We ran MACE-MPA-0 (machine-learned potential) on L10-ordered MnGa (ε_biax = +1.5% in the (001) plane) and found that its average volume per atom is 14.0 Å^3/atom. We ran PBEsol on SiGe (I-4m2) and found that its average volume per atom is 16.7 Å^3/atom. We ran SevenNet-l3i5 (machine-learned potential) on ordered MnS0.5Se0.5 (P-6m2, hexagonal) (-2% [1-100] uniaxial strain) (remark: doubtful: it relaxed to a cell whose proportions differ from the given one's by over 8%) and found that its average volume per atom is 17.9 Å^3/atom. We ran SevenNet-l3i5 (machine-learned potential) on B2 IrAl and found that its average volume per atom is 13.7 Å^3/atom. When KAs4O6I (P6/mmm) is calculated with PET-OMat-S (machine-learned potential), the average volume per atom is 19.9 Å^3/atom. When KAs4O6I (P6/mmm) is measured, the volume is 18.35 Å³/atom (diffraction). When K2SnGeCl6 (P4/mmm) is calculated with PBEsol, the average volume per atom is 30.3 Å^3/atom. We ran PBE on platinum monogermanide (PtGe) (P2_13, cubic) and found that its average volume per atom is 16.8 Å^3/atom. In experiments on PtGe (Pnma), the volume is 16.08 Å³/atom (diffraction). When NbReGe2Si2 (Cm, monoclinic) (ε_biax = -0.5% in the (001) plane) is calculated with MACE-MPA-0 (machine-learned potential), the average volume per atom is 14.4 Å^3/atom. We ran PET-OMat-S (machine-learned potential) on Ba4As3 (I-43d, cubic) (-1.5% [001] uniaxial strain) and found that its average volume per atom is 36.1 Å^3/atom. When enargite Cu3AsS4 is calculated with PBEsol, the average volume per atom is 17.8 Å^3/atom. Measurements on it find a volume of 18.37 Å³/atom (diffraction). When Y2ZrO5 (Cmcm, orthorhombic) is calculated with MACE-MPA-0 (machine-learned potential), the average volume per atom is 16.1 Å^3/atom. When Ta2NbAl9 (Fmmm, orthorhombic) is calculated with MACE-MPA-0 (machine-learned potential), the average volume per atom is 15.3 Å^3/atom. We ran MACE-MPA-0 (machine-learned potential) on ordered Ba0.5Sr0.5RuO3 (P4/mmm, tetragonal) and found that its average volume per atom is 13.0 Å^3/atom. When BaPbZr2O6 (Pmm2) is calculated with r²SCAN+rVV10, the average volume per atom is 14.6 Å^3/atom. When GeSi3 (P2/m) is calculated with GFN1-xTB (tight binding), the average volume per atom is 22.5 Å^3/atom. When rocksalt zirconium nitride (Fm-3m, cubic) (ε_biax = +2.4% in the (001) plane) is calculated with PBEsol, the average volume per atom is 12.3 Å^3/atom. Experiment gives unstrained ZrN (Fm-3m) a volume of 11.99 Å³/atom (diffraction). When ScNbSi2 (Pmc2_1, orthorhombic) (ε_biax = -1.5% in the (001) plane) is calculated with PBE, the average volume per atom is 16.1 Å^3/atom. When ordered Ga0.5Al0.5Sb (P-4m2, tetragonal) is calculated with optB88-vdW, the average volume per atom is 30.3 Å^3/atom. We ran PBE on trinickel aluminide (Ni3Al) (Fm-3m, cubic) and found that its average volume per atom is 11.4 Å^3/atom. When BaSrNb2O6 (P4/mmm) is calculated with LDA, the average volume per atom is 13.0 Å^3/atom. We ran LDA on simple cubic antimony (P = 2 GPa) and found that its average volume per atom is 27.5 Å^3/atom. Measurements on Sb (Pm-3m) at ambient pressure find a volume of 31.55 Å³/atom (diffraction). We ran PBE on HfRu2IrO8 (Pmmm) and found that its average volume per atom is 11.3 Å^3/atom. When MgNiFe4O8 (R3m, rhombohedral) (P = 3 GPa) is calculated with PET-OMat-S (machine-learned potential), the average volume per atom is 10.8 Å^3/atom. When strontium titanate (SrTiO3) (Amm2, orthorhombic) is calculated with PBE, the average volume per atom is 12.3 Å^3/atom. In the lab, SrTiO3 (Pm-3m) shows a volume of 11.91 Å³/atom (diffraction). We ran PBE+D3(BJ) on Ga4Se3S (P3m1) (+2% uniaxial strain along [1-100]) and found that its average volume per atom is 24.1 Å^3/atom. We ran MACE-MPA-0 (machine-learned potential) on α-tin (Fd-3m, cubic) and found that its average volume per atom is 35.8 Å^3/atom. Experiment gives it a volume of 34.19 Å³/atom (diffraction). When face-centered cubic palladium is calculated with optB88-vdW, the average volume per atom is 15.5 Å^3/atom. When it is measured, the volume is 14.75 Å³/atom (diffraction). When PbGe2Te3 (P-3m1) is calculated with PBEsol, the average volume per atom is 28.3 Å^3/atom. We ran MACE-MPA-0 (machine-learned potential) on TaCoGe2Si2 (R3m, rhombohedral) and found that its average volume per atom is 15.5 Å^3/atom. We ran PBE+U on CaMn3Si4O12 (Im-3, cubic) and found that its average volume per atom is 9.1 Å^3/atom. When CuBiO2 (Immm, orthorhombic) is calculated with r2SCAN, the average volume per atom is 16.5 Å^3/atom. We ran r2SCAN on Li2MgPb (P6_3/mmc, hexagonal) and found that its average volume per atom is 22.4 Å^3/atom. As measured, Li2MgPb (Fm-3m) has a volume of 19.49 Å³/atom (diffraction).